When Ru substituting for Ti in LiNbO3-type MgTiO3 [R3c] (1 in 8) is calculated with DFT (r2SCAN), the cell parameter a is 5.074 Å, the c lattice constant is 13.74 Å, the average distance from the dopant site to its 3 nearest neighbors is 1.966 Å and the volume change per atom is 0.158 %.
When Hg substituting for Li in Li2TlAsS4 [I-42m] (1 in 8) is calculated with DFT (r2SCAN), the cell parameter a is 6.695 Å, the c lattice constant is 8.262 Å, the average distance from the dopant site to its 4 nearest neighbors is 2.851 Å and the volume change per atom is 2.072 %.
We ran hybrid DFT (HSE06) on AgSe₃I [Pmna, orthorhombic] and found that its cell parameter a is 14.97 Å, its unit-cell edge length b is 5.104 Å and its c lattice constant is 8.238 Å. Experiment gives it a = 14.935, b = 4.589, c = 8.254 Å (diffraction, on the paper's own axes).
When a thin film exposing the (100) face of HfWSi (about 10 Å thick) is calculated with DFT (PBEsol), the cell parameter a is 3.483 Å, the unit-cell edge length b is 8.133 Å, the mean nearest-neighbor separation is 2.550 Å and the thickness between the outermost atoms is 9.282 Å.
We ran DFT (PBEsol) on Sb incorporated on the Si sublattice (Sb_Si) in Pd₃Ni₃GeSi₂ [P31m, trigonal] (1 in 6) and found that its cell parameter a is 6.178 Å, its c lattice constant is 3.535 Å, its average distance from the dopant site to its 9 nearest neighbors is 2.615 Å and its volume change per atom is 2.893 %.
We ran DFT (r2SCAN) on Zr substituting for Ti (site 3 of 3) in PbTi3O7 [P21/m] (1 in 12) and found that its cell parameter a is 6.657 Å, its unit-cell edge length b is 3.819 Å, its c lattice constant is 10.81 Å, its average distance from the dopant site to its 6 nearest neighbors is 2.094 Å and its volume change per atom is 1.721 %.
When Ge incorporated on the C sublattice (Ge_C) (site 3 of 8) in WSiC₂ [R3m, rhombohedral] (12.5% Ge) is calculated with DFT (r2SCAN), the cell parameter a is 3.067 Å, the c lattice constant is 71.63 Å, the average distance from the dopant site to its 4 nearest neighbors is 2.689 Å and the volume change per atom is 5.168 %.
We ran DFT (r2SCAN) on Rh incorporated on the Au sublattice (Rh_Au) in L12 Au₃Cu (1 in 24) and found that its cell parameter a is 3.999 Å, its average distance from the dopant site to its 12 nearest neighbors is 2.785 Å and its volume change per atom is -0.931 %.
When Al incorporated on the Cd sublattice (Al_Cd) (site 2 of 4) in Cd₄S₃Se [P3m1, trigonal] (6.25% Al) is calculated with DFT (r2SCAN), the cell parameter a is 4.198 Å, the c lattice constant is 13.74 Å, the average distance from the dopant site to its 4 nearest neighbors is 2.392 Å and the volume change per atom is -0.312 %.
When In substituting for Ag (site 1 of 3) in SrAg6As2 [P4/mmm] (1 in 24) is calculated with DFT (r2SCAN), the cell parameter a is 4.266 Å, the c lattice constant is 9.947 Å, the average distance from the dopant site to its 12 nearest neighbors is 2.954 Å and the volume change per atom is 0.292 %.
When Ru₂NiGeSi₂ [P4/mmm, tetragonal] is calculated with DFT (r2SCAN), the cell parameter a is 2.964 Å, the c lattice constant is 8.456 Å, the crystallographic density Dx is 8.710 g cm⁻³, the mean nearest-neighbor separation is 2.501 Å and the minimum distance between any two atoms is 2.450 Å.
We ran DFT (r2SCAN) on Nb substituting for Cr in CrPt6In [P4/mmm] (1 in 4) and found that its cell parameter a is 3.969 Å, its c lattice constant is 7.933 Å, its average distance from the dopant site to its 12 nearest neighbors is 2.765 Å and its volume change per atom is 0.809 %.
We ran DFT (PBEsol) on TiCoNiGa [F4̄3m, cubic] and found that its cell parameter a is 5.782 Å, its crystallographic density Dx is 8.084 g cm⁻³, its mean nearest-neighbor separation is 2.504 Å and its minimum distance between any two atoms is 2.504 Å.
When La incorporated on the Sr sublattice (La_Sr) in Sr₂ScSbO₆ [I4/m, tetragonal] (1 in 8) is calculated with DFT (r2SCAN), the cell parameter a is 5.680 Å, the c lattice constant is 8.180 Å, the average distance from the dopant site to its 12 nearest neighbors is 2.812 Å and the volume change per atom is 1.295 %.
We ran DFT (r2SCAN) on In₃PAsSb [Pm, monoclinic] and found that its cell parameter a is 7.590 Å, its unit-cell edge length b is 4.375 Å and its c lattice constant is 10.71 Å.
We ran DFT (r2SCAN) on Sc incorporated on the Ca sublattice (Sc_Ca) in scheelite CaWO₄ (1 in 8) and found that its cell parameter a is 5.195 Å, its c lattice constant is 11.23 Å, its average distance from the dopant site to its 8 nearest neighbors is 2.272 Å and its volume change per atom is -2.732 %.
When Br incorporated on the Cl sublattice (Br_Cl) in a sheet of LiO₂Cl (1 in 8) is calculated with hybrid DFT (HSE06), the cell parameter a is 4.665 Å, the thickness between the outermost atoms is 3.953 Å, the average distance from the dopant site to its 2 nearest neighbors is 1.716 Å and the relative change in area per atom is -0.120 %.
We ran DFT (r2SCAN) on Br substituting for Te in K2Pd3Te4 [Fmmm] (1 in 16) and found that its cell parameter a is 6.592 Å, its unit-cell edge length b is 11.85 Å, its c lattice constant is 14.00 Å, its average distance from the dopant site to its 3 nearest neighbors is 2.696 Å and its volume change per atom is -0.733 %.
When SrGeF₆ [P312, trigonal] is calculated with hybrid DFT (HSE06), the cell parameter a is 5.356 Å, the c lattice constant is 5.046 Å, the crystallographic density Dx is 3.632 g cm⁻³, the mean nearest-neighbor separation is 1.883 Å and the average distance d_avg from Ge to the 6 nearest atoms is 1.803 Å.
When a 2D sheet of Si₂Te is calculated with DFT (r2SCAN), the cell parameter a is 3.830 Å, the unit-cell edge length b is 3.989 Å and the thickness between the outermost atoms is 7.252 Å.
We ran DFT (PBEsol) on KNa2Au3P2 [R-3m] and found that its cell parameter a is 5.800 Å, its c lattice constant is 18.73 Å, its crystallographic density Dx is 6.738 g cm⁻³, its mean nearest-neighbor separation is 2.668 Å and its average distance d_avg from Na to the 14 nearest atoms is 3.367 Å.
When Mn incorporated on the Fe sublattice (Mn_Fe) in Sr₂FeNiO₆ [Fm3̄m, cubic] (1 in 4) is calculated with DFT (r2SCAN), the cell parameter a is 7.592 Å, the average distance from the dopant site to its 6 nearest neighbors is 1.899 Å and the volume change per atom is 0.008 %.
When S incorporated on the O sublattice (S_O) in Ca₄PtBiO [I4mm, tetragonal] (1 in 5) is calculated with DFT (r2SCAN), the cell parameter a is 4.723 Å, the c lattice constant is 16.01 Å, the average distance from the dopant site to its 5 nearest neighbors is 2.635 Å and the volume change per atom is 3.860 %.
We ran DFT (r2SCAN) on Li₄SSe [P4/mmm, tetragonal] and found that its cell parameter a is 4.115 Å and its c lattice constant is 5.842 Å.
When Hf₃Zr₂TiN₆ [P3̄m1, trigonal] is calculated with DFT (r2SCAN), the cell parameter a is 3.184 Å and the c lattice constant is 15.62 Å.
When Ca₆Ti₁₁SbO₂₄ [Cm, monoclinic] is calculated with DFT (r2SCAN), the cell parameter a is 9.832 Å, the unit-cell edge length b is 9.261 Å and the c lattice constant is 10.18 Å.
We ran DFT (r2SCAN) on Ag substituting for Ir in Y2IrSi [C2] (1 in 7) and found that its cell parameter a is 4.133 Å, its unit-cell edge length b is 10.60 Å, its c lattice constant is 4.052 Å, its average distance from the dopant site to its 2 nearest neighbors is 2.637 Å and its volume change per atom is 0.903 %.
We ran DFT (PBEsol) on TaCo2Ga [Fm-3m] and found that its cell parameter a is 5.879 Å. Measurements on it find a = 5.923 Å (diffraction).
We ran DFT (r2SCAN) on Te incorporated on the Sb sublattice (Te_Sb) in GaAlSb₂ [C222, orthorhombic] (10% Te) and found that its cell parameter a is 3.230 Å, its unit-cell edge length b is 7.660 Å, its c lattice constant is 7.706 Å, its average distance from the dopant site to its 6 nearest neighbors is 3.074 Å and its volume change per atom is 1.546 %.
We ran DFT (PBEsol) on Bi2O2S [C2/c] and found that its cell parameter a is 9.885 Å, its unit-cell edge length b is 6.565 Å and its c lattice constant is 6.807 Å.
When W2CoPt [I4/mmm] is calculated with DFT (r2SCAN), the cell parameter a is 3.763 Å, the c lattice constant is 7.977 Å, the crystallographic density Dx is 18.28 g cm⁻³, the mean nearest-neighbor separation is 2.661 Å and the minimum distance between any two atoms is 2.661 Å.
When a 2D sheet of SrO₄Cl₂ is calculated with DFT (r2SCAN), the cell parameter a is 5.957 Å and the thickness between the outermost atoms is 4.394 Å.